Calculated properties

Within MS1, the (0 1 0) facet of Ba$_2$ThAg$_2$Se$_5$ [C2/m] (6.5 Å film) is found to have an ionisation energy of 4.30 eV.
Within vdW-DF-cx, an Ag-for-Cu substitution (Ag$_{\mathrm{Cu}}$) in RuIrCuAl [P4mm] (1 in 8) (remark: doubtful: it includes the strain energy of another functional's geometry) is found to have an energy of substitution of 0.80 eV.
Within r2SCAN meta-GGA, the (11$\bar{2}$0) facet of Ni$_2$SnSb [P$\bar{6}$m2] (7.8 Å film) is found to have an average nearest-neighbor distance ⟨d$_{NN}$⟩ of 2.507 Å, a distance between the top and bottom atomic planes of the slab of 6.060 Å and a smallest interatomic separation of 2.470 Å.
The (0 0 1) facet of K$_2$TlBr$_3$ [Immm] (7.0 Å film) was studied in DFT-LDA, where its electron affinity (EA) equals 1.99 eV.
Within r2SCAN meta-GGA, YNbNi$_2$Sn$_2$ [R3m] is found to have a unit cell dimension a of 4.321 Å and a c-axis lattice parameter of 21.67 Å.
Within r²SCAN+SOC, LiCu3TiTe4 [P-43m] is found to have a calculated maximum gap around the Fermi energy of 1.114 eV and a calculated electronic gap between occupied and empty levels of 1.114 eV. Experimentally, it has a band gap of 1.34 eV (powder, diffuse reflectance).
A neutral S-on-Pt antisite defect (S$_{\mathrm{Pt}}$) (site 2 of 2) in TiSnPt$_2$S$_8$ [P2/m] (24-atom cell, from the pure elements) was studied in SCAN+rVV10 (remark: doubtful: it includes the strain energy of another functional's geometry), where its defect formation energy equals 3.14 eV.
The (11-20) surface of CsKZn2As2 [P-3m1] (4.2 Å film) was studied in HSE06 hybrid DFT, where its ionisation energy equals 3.27 eV.